DFT results

## Bi2InRh3(10-11) [#188]
r2SCAN+rVV10 results
surface energy σ: 1.25 J m-2

## SnCs5As2P [#62]
r2SCAN+rVV10 results
magnetic moment: 0.00 μB/atom

## Zn4BaSe5 [#115]
r2SCAN+rVV10 results
cell volume per atom: 24.0 Å3/atom

## Ga2HgO4 [#227], compare: mixture
RPBE against the same mixture relaxed again results
ΔE_RPBE vs. competing-phase mixture: 68 meV atom⁻¹

## MnRuAl2 [Fm-3m]
r2SCAN results
ΔE_f: -0.54 eV/atom

## Cu3MnMg2Sb3 [#44], double counting: following, bands: r2scan, kelvin: 600
r2SCAN+DMFT at 600 K with no U on the anions, paramagnetic, with an assumed rate for phonons results
remark: with mostly assumed scattering
paramagnetic-state electrical resistivity at 600 K from dynamical mean-field theory: 331 μΩ·cm
S(600 K) from paramagnetic DMFT: 10 μV/K

## Bi2Sn3Pt4Hf3Sc2CaTe [#115]
r2SCAN results
magnetic moment: 0.00 μB/atom

## GaPt3Li2 [#164]
r2SCAN results
cell volume per atom: 13.1 Å3/atom

## TiNiSb [F-43m], (331) surface
r2SCAN+rVV10 results
surface energy σ: 1.46 J m-2

## VThO4Cl [#12]
r2SCAN+rVV10 results
cell volume per atom: 17.3 Å3/atom

## beta-MoGe2
Boltzmann transport in two models of scattering (r2SCAN's bands fitted to HSE06's, with spin-orbit coupling) results
dual-sign Seebeck coefficient at 600 K: 11 μV/K

## Zr2SrLi2N4 [#166], temperature: 300, bands: hse06, carriers: electrons, doping: 19
strained cells' stresses (r2SCAN) results
AMSET input longitudinal modulus: 310 GPa

## 2H-SiC [#186]
r2SCAN, of the electrons alone, at long wavelengths results
optical anisotropy Δn: 0.066
refractive index n: 2.566
experimental value: refractive index 2.6686 (2H, at 500 nm); SiC (6-layer polytype, P63mc): size of the birefringence 0.043 (at 589 nm, Thibault's sodium-light value)

## FeBiO3 [#33]
r2SCAN+U results
ΔE_f: -1.53 eV/atom

## AlGaH4SeSBrCl5 [#1], gap: G0W0
G0W0 from r2SCAN results
calculated G0W0 direct quasiparticle gap: 6.89 eV

## AlSb [F-43m], temperature: 300
r2SCAN+rVV10 results
lattice thermal conductivity κ_L in the c direction at 300 K from the phonon BTE with the r2SCAN functional: 56.38 W/(m K)
experimental value: thermal conductivity 57 W/(m K) (zincblende, 298 K)

## Y2AsTe [R-3m]
r2SCAN+rVV10 results
bulk modulus B: 75 GPa

## PaInBa2S6 [#14]
HSE06 results
calculated smallest direct gap: 2.69 eV

## Sn3Ca4S5 [#139]
r2SCAN+rVV10 results
calculated density: 3.76 g/cm³
E_hull (compound itself excluded from the hull): 178 meV atom⁻¹
E_coh per atom: 4.45 eV/atom
density of states at the Fermi level: 0.14 per eV per atom

## Ti2Ni [Fd-3m]
r2SCAN results
remark: the magnetic order is undecided
largest local moment: 0.11 μB
magnetic polarization J: 0.07 T
abs((N_↑ − N_↓)/(N_↑ + N_↓)) at E_F: 15 %
E(lowest non-FM order) − E(FM): 1 meV per magnetic atom

## Al3Te5 [P21], gap: HSE06, wavelength: 248, period: 100, width: 30, height: 150
r2SCAN with the gap of HSE06, with independent particles results
optical constant n of the film at a wavelength of 248 nm: 2.91
film k at 248 nm: 2.04

## Ho6ReO12 [R-3], (21-31) surface
r2SCAN results
surface energy σ: 1.06 J m-2

## ordered Ta0.5Nb0.5O [#166]
r2SCAN results
calculated energy gap: 0.00 eV

## LaB12 [#225]
r2SCAN results
calculated density: 3.13 g/cm³
E_hull (compound itself excluded from the hull): 104 meV atom⁻¹
E_coh per atom: 6.25 eV/atom
density of states at the Fermi level: 0.12 per eV per atom